Calculations on WHfSe2Te2 (space group P3m1) with SCAN yield a calculated band gap of 0.00 eV.
With HSE06, we obtain for MoRu3 (space group Pmmn) a calculated band gap of 0.00 eV.
Calculations on Sc2GaAlN4 (scandium gallium aluminum nitride) (space group P4/mmm) (at 5 GPa) with M08-HX yield a calculated band gap of 4.75 eV.
Calculations on CdK2Br2Cl2 (space group C2/m) (-0.75% biaxial strain in the (001) plane) with HSE06 yield a calculated band gap of 4.54 eV.
With RS-DDH, we obtain for HfRb2Cl4Br2 (space group I4/mmm) a calculated band gap of 6.33 eV.
Calculations on HgCu2SiS4 (space group Pc) with HSE06 yield a calculated band gap of 1.96 eV.
Calculations on Si5C3 (space group I-42m) (-1.5% uniaxial strain along [001]) with Hartree-Fock yield a calculated band gap of 6.76 eV.
Calculations on V2MoO8 (vanadium molybdenum oxide) (space group Cmm2) (-2% biaxial strain in the (001) plane) with HSE12 yield a calculated band gap of 2.94 eV.
With SCAN, we obtain for LiAu (space group P4/nmm) (4 + 4 superlattice) a calculated band gap of 0.00 eV.
Calculations on Rb4STe (space group R-3m) with PBEsol0 yield a calculated band gap of 3.26 eV.
Calculations on double perovskite NbLa2LiO6 (+1% biaxial strain in the (001) plane) with PBEsol yield a calculated band gap of 3.41 eV.
When MnP4 (monoclinic 8-layer (8L), C2/c) is measured, the band gap is 0.28 eV (single crystal, thermal gap, twice the resistivity activation energy, resistivity vs temperature). With MS0, we obtain for 2-MnP4 a calculated band gap of 1.02 eV.
With HSE06, we obtain for PdAg5 intermetallic (space group Cmmm) (+2.4% biaxial strain in the (100) plane) a calculated band gap of 0.00 eV.
With r²SCAN0, we obtain for KAgSe (space group P63/mmc) a calculated band gap of 1.96 eV.
Calculations on In3GaAlSb5 (space group R3m) with vdW-DF-cx yield a calculated band gap of 0.00 eV.
With HSE06, we obtain for AlCu2BSe4 (space group I-4) a calculated band gap of 2.64 eV.
When Bi2OS2 (tetragonal layered, CeOBiS2 type, P4/nmm) is measured, the band gap is 0.99 eV (powder, diffuse reflectance). Calculations on Bi2OS2 (space group Cmc21) with revTPSS yield a calculated band gap of 1.48 eV.
Calculations on MgSc2Zn intermetallic (space group P4mm) with r2SCAN yield a calculated band gap of 0.00 eV.
With GW (G0W0 from HSE06), we obtain for SrScF5 (strontium scandium fluoride) (space group P-1) a calculated band gap of 10.91 eV.
Calculations on CsAgF5 (cesium silver fluoride) (space group C2/m) with HSE06 yield a calculated band gap of 0.00 eV.
Calculations on Y2CuAgSn (space group Amm2) (at 2 GPa) with PBEsol yield a calculated band gap of 0.00 eV.
With PBEsol, we obtain for Al2PBi (space group I-42d) a calculated band gap of 0.83 eV.
Calculations on Fr2PI5 (space group I4mm) with r2SCAN yield a calculated band gap of 2.07 eV.
Calculations on Li5CuO4 (lithium copper oxide) (space group C2/m) (-1.5% biaxial strain in the (100) plane) with HSE06 yield a calculated band gap of 2.78 eV.